Crystal	Space group	System	measured	Functional	Remark	Result
tetragonal CoPd2Ni	P4/mmm	(110) in-plane biaxial strain of +3%, no out-of-plane cell relaxation	-	DFT (PBE)	-	net spin moment 0.86 μB per atom
cubic Mn3RhN	Pm-3m	P = 12 GPa	-	DFT-LDA	-	cell length a 3.638 Å; calculated density 9.714 g/cm^3; mean distance to the closest neighbouring atom 1.970 Å; minimum first-shell distance around Mn 1.819 Å; maximum first-shell bond length around manganese 1.819 Å; volume strain εV -3.216 %
trigonal Ga2AlN3	P3m1	-	Ga2AlN3 (alloy, P63mc): band gap = 4.09 eV (film, photoluminescence peak)	LDA (VWN)	-	calculated band-gap energy 2.52 eV
hexagonal ordered InTe0.5Se0.5	P6_3mc	-	-	vdW-DF-C09	-	formation energy per atom -0.38 eV atom⁻¹
cubic perovskite KPbBr3	-	-	-	r2SCAN meta-GGA	-	calculated density 3.891 g/cm^3; mean distance to the closest neighbouring atom 3.205 Å; cell length a 5.919 Å; avg. NN distance at the K site (12 neighbors) 4.186 Å
rutile-type WO2	-	-	WO2 (δ, P21/c): density = 10.82 g/cm³ (theoretical (X-ray) density)	DFT (PBEsol)	-	calculated density 10.94 g/cm^3; mean distance to the closest neighbouring atom 1.965 Å; cell length a 4.955 Å; lattice parameter c 2.670 Å; avg. NN distance at the W site (6 neighbors) 2.013 Å
L12 Fe3Ni	Pm-3m	-	-	DFT (PBEsol)	-	net spin moment 1.51 μB per atom
rhombohedral HgZn2O3	R3	biaxial ε∥ = +1.2%, (0001) plane	-	SevenNet-0+D3(BJ) (machine-learned potential)	-	atomic volume 14.1 Å^3/atom
orthorhombic RbVCrO6	Imma	-	-	PET-OMat-S (machine-learned potential)	-	incompressibility 117 GPa
GeSe	-	free-standing 2D crystal	-	DFT (PBE)	without LO-TO splitting	maximum zone-center phonon frequency (no LO-TO splitting) 227 cm-1
rhombohedral Hf3Si3N8	R3	-	-	DFT (PBEsol)	-	atomic volume 11.5 Å^3/atom
trigonal Te	P3_121	P = 1.5 GPa	Te (P3121) at ambient pressure: volume = 34.00 Å³/atom (diffraction)	vdW-DF-C09	-	atomic volume 31.3 Å^3/atom
zinc-blende Sn0.5Ge0.5	-	P = 6 GPa	-	HSE06+D3(BJ)	-	calculated smallest direct gap 0.790 eV
trigonal MgZn2S2Se	P3m1	biaxial ε∥ = -1.5%, (0001) plane	-	GW (G₀W₀@PBEsol)	-	calculated band-gap energy 2.58 eV
alpha-Cd3TeO6	-	biaxial ε∥ = +3%, (010) plane	-	RPBE	-	calculated band-gap energy 0.54 eV
trigonal In3P2As	P3m1	biaxial ε∥ = +0.75%, (0001) plane	-	GFN1-xTB (tight binding)	without LO-TO splitting	maximum zone-center phonon frequency (no LO-TO splitting) 334 cm-1